With PET-OMAD-S (machine-learned potential), we obtain for TlBiS2 in R-3m (at 6 GPa) a bulk modulus of 73 GPa. Measurements on TlBiS2 (R-3m) find a bulk modulus of 37.65 GPa (powder, equation of state under pressure). With PET-OMAD-S (machine-learned potential), we obtain for SbAlP2 in P3m1, No. 156 a formation energy of -0.02 eV/atom.